Computed values

Zr2CSe in R-3m, (11-20) surface, 6.9 Å film by PBE => theoretical energy band gap 0.00 eV; vs lab value: bulk Zr2CSe (211 MAX phase, hexagonal, P63/mmc): band gap 0 eV (metallic, no gap)
(11-20) ZnHgSSe surface in R3m, no. 160, 6.1 Å thin film by PBE => theoretical energy band gap 1.35 eV
(100) Al2GaNP2 surface in I-4m2, no. 119, 7.3 Å thin film by HSE06@PBE => theoretical energy band gap 1.66 eV
BiSbSeTe2 in C2/m, sheet, 1 layer by PBE0@PBE => theoretical energy band gap 1.75 eV